Experiment gives SnO2 (P42/mnm) a band gap of 3.6 eV (n-type). rutile SnO$_2$ (space group No. 136) (biaxially strained by -3.6% in the (100) plane) was studied in r2SCAN0, where its theoretical energy gap equals 4.9 eV.
Within HSE06, CuHg$_2$GaS$_4$ (space group No. 121) is found to have a theoretical minimum direct band gap of 1.111 eV and an orientationally averaged effective hole mass (harmonic average) of 0.322 mₑ.
Within PET-OMat-S (machine-learned potential), V$_4$Nb$_3$ (space group No. 139) is found to have an enthalpy of formation of 0.1 eV per atom.
In experiments on unstrained CaWO4 (I41/a), the volume is 13.03 Å³/atom (diffraction). Within LDA, scheelite-type CaWO$_4$ (biaxially strained by +0.75% in the (001) plane) is found to have a V/N of 12 Å³/atom.
Co$_2$AgSi$_2$ (space group No. 127) was studied in PBEsol, where its density of states within about 0.2 eV of the Fermi energy equals 0.319 states/eV per atom, its modulus of rigidity (Hill average) equals 87.54 GPa, its VRH-averaged elastic modulus E equals 230.1 GPa, its elastic constant C$_{11}$ equals 335.6 GPa, its elastic constant C$_{12}$ equals 157.4 GPa and its elastic constant C$_{13}$ equals 113.9 GPa.
Hf3TiC2N2 (space group P-6m2) was studied in r2SCAN, where its enthalpy of formation equals -1.3 eV per atom.
InAlO$_3$ (space group No. 148) was studied in r2SCAN, where its theoretical density equals 6.000 g/cm³, its average distance from each atom to its closest neighbor equals 1.934 Å, its cell parameter a equals 5.095 Å, its lattice parameter c equals 14.02 Å and its avg. NN distance at the In site (6 neighbors) equals 2.191 Å.
MgNa$_2$SnS$_4$ (space group No. 82) was studied in PET-OMat-S (machine-learned potential), where its enthalpy of formation equals -1.0 eV per atom.
CaLa$_2$YRu (space group No. 123) (in the unit cell of SrLa$_2$YRu) was studied in r2SCAN, where its ρ × λ parallel to the c axis equals 21.19 10⁻¹⁶ Ω m².
Within PET-MAD-S 1.6 (machine-learned potential), SrCaBr$_2$ (space group No. 166) is found to have a modulus of rigidity (Hill average) of 7.01 GPa, a VRH-averaged elastic modulus E of 18.27 GPa, an elastic constant C$_{11}$ of 23.64 GPa, an elastic constant C$_{12}$ of 7.08 GPa, an elastic constant C$_{13}$ of 14.12 GPa and an elastic constant C$_{33}$ of 23.50 GPa.
Si$_3$Se$_4$ (space group No. 55) was studied in PET-MAD-S 1.6 (machine-learned potential), where its wavenumber of the lowest-lying optical phonon at the Brillouin zone centre (negative if imaginary) equals 30.12 cm^-1.
ScGaAlN$_3$ (space group No. 107) was studied in PBE0, where its theoretical energy gap equals 2.7 eV.